compound, space group, case, method, remark, result, measured
strontium lead selenide SrPbSe₂, P4/mmm, "bismuth incorporated on the lead sublattice (Bi_Pb), 1 out of 8", TASK, -, maximum local spin moment 0.340 Bohr magnetons, -
barium strontium oxide Ba₂SrO₃, Fddd, "nitrogen incorporated on the oxygen sublattice (N_O) (site 1 of 2), 1 out of 12", r2SCAN meta-GGA, "doubtful: differences from other cells or methods may come from unequal k-meshes, smearings or other settings", maximum local spin moment 0.836 Bohr magnetons, -
Ba₃MnSb₂O₉, P3̄m1, -, HSEsol, -, maximum local spin moment 4.516 Bohr magnetons, "Ba3MnSb2O9 (C2/c): ordered moment 4.08 μB (for Mn, 2.3 K, powder neutron diffraction)"
Li-Ce-Bi compound Li₃CeBi₂, P3̄m1, "(101̄0) slab, film thickness 12.1 Å", r2SCAN meta-GGA, -, maximum local spin moment 1.064 Bohr magnetons, -
vanadium gallium oxide VGaO₃, P6₃/mmc, -, HSE06 hybrid DFT, -, maximum local spin moment 1.725 Bohr magnetons, -
silver chromium gallium fluoride Ag₂CrGaF₈, Cmmm, -, DFT (PBEsol), -, maximum local spin moment 2.475 Bohr magnetons, -
Co-Pd-Ni compound CoPdNi₂, P3m1, -, HISS, "doubtful: the cells may be in different spin or electronic states, so their differences needn't come from the stated change", maximum local spin moment 1.897 Bohr magnetons, -
Fe-Co-Ga compound FeCo₂Ga, Fm3̄m, -, BEEF-vdW, -, maximum local spin moment 2.743 Bohr magnetons, -
titanium vanadium oxide TiVO₄, C2/m, -, AM05, -, maximum local spin moment 0.880 Bohr magnetons, -
CaI2, R-3m, "Te substituting for I, 1 in 24", HSE06+D3, "doubtful: differences from other cells or methods may come from unequal k-meshes, smearings or other settings", maximum local spin moment 0.555 Bohr magnetons, -
chromium gold selenide CrAuSe₄, P2/m, -, r2SCAN meta-GGA, -, maximum local spin moment 2.992 Bohr magnetons, -
cesium sodium iron bromide Cs₂NaFeBr₆, I4/mmm, -, r2SCAN+rVV10, not the ground state, maximum local spin moment 4.004 Bohr magnetons, -
barium strontium nickel fluoride BaSrNiF₆, P3m1, -, DD-PBE0, -, maximum local spin moment 1.818 Bohr magnetons, -
Mg2MnSe3, Imm2, -, PBEsol+SOC, not the ground state, maximum local spin moment 4.298 Bohr magnetons; maximum on-site orbital magnetic moment (absolute value) 0.012 Bohr magnetons, -
K₃ReC₄N₄O₂, P1̄, "neutral nitrogen-on-carbon antisite (N_C) (site 1 of 2), simulation box of 28 atoms", DD-r2SCANH, doubtful: the result may have an error that comes from the set-up or the analysis, maximum local spin moment 0.166 Bohr magnetons, -
magnesium chromium oxide Mg₂Cr₂O₇, C2/m, "(1 1 0) slab, film thickness 9.9 Å", r2SCAN+rVV10, -, maximum local spin moment 1.460 Bohr magnetons, -
Rb3ErP2O8, P-3m1, -, PBEsol+U, -, maximum local spin moment 2.951 Bohr magnetons, -
brannerite (UTi₂O₆), -, -, PBEsol+U+SOC, -, maximum local spin moment 1.646 Bohr magnetons; maximum on-site orbital magnetic moment (absolute value) 2.764 Bohr magnetons, -
tetragonal GdNbO₄, -, "(1 0 1) slab, film thickness 4.7 Å", DFT (PBEsol), -, maximum local spin moment 6.801 Bohr magnetons, -
sodium vanadium bromide Na₃VBr₆, C2, "(1 0 0) slab, film thickness 10.1 Å", r2SCAN+D3(BJ), -, maximum local spin moment 2.017 Bohr magnetons, -
titanium manganese sulfide TiMn₂S₆, C2/m, "nanosheet, 1L", r2SCAN meta-GGA, -, maximum local spin moment 3.062 Bohr magnetons, -
Nb-Cu-Al compound Nb₂Cu₃Al, P6₃/mmc, "(101̄0) slab, film thickness 4.3 Å", r2SCAN+D3(BJ), "doubtful: a missing or small moment may come from starting with too little spin, or none", maximum local spin moment 0.000 Bohr magnetons, -
Cs₄KLiFe₂F₁₂, R3̄m, -, r2SCAN meta-GGA, -, maximum local spin moment 4.142 Bohr magnetons, -
Sr₂FeO₃F, I4mm, -, vdW-DF2, -, maximum local spin moment 3.446 Bohr magnetons, -
chromium hafnium zirconium nitride Cr₂HfZrN₄, R3m, "nickel incorporated on the chromium sublattice (Ni_Cr) (site 1 of 2), 1 out of 8", DFT (PBEsol), -, maximum local spin moment 2.255 Bohr magnetons, -
CrBr2, P42/mnm, "(001) surface, 7.5 Å film", HISS, -, maximum local spin moment 3.840 Bohr magnetons, -
cesium vanadium sulfide CsVS₃, P1̄, -, HSE12s, -, maximum local spin moment 1.239 Bohr magnetons, -
yttrium indium zinc sulfide YInZnS₃, Cmcm, "neutral yttrium-on-zinc antisite (Y_Zn), simulation box of 36 atoms", DFT (PBEsol), -, maximum local spin moment 0.111 Bohr magnetons, -
Rb₂VF₂Cl₄, C2/m, "(1 1 0) slab, film thickness 22.4 Å", LDA+U, -, maximum local spin moment 1.015 Bohr magnetons, -
cesium potassium nickel fluoride Cs₂KNiF₆, Fm3̄m, "(1 1 0) slab, film thickness 6.3 Å", WC, -, maximum local spin moment 0.787 Bohr magnetons, -
barium holmium tantalum oxide Ba₂HoTaO₆, Fm3̄m, -, SCAN+rVV10, -, maximum local spin moment 3.931 Bohr magnetons, -
yttrium vanadium oxide Y₂V₂O₇, C2/m, "(1 1 0) slab, film thickness 10.7 Å", DFT (PBEsol), -, maximum local spin moment 1.084 Bohr magnetons, -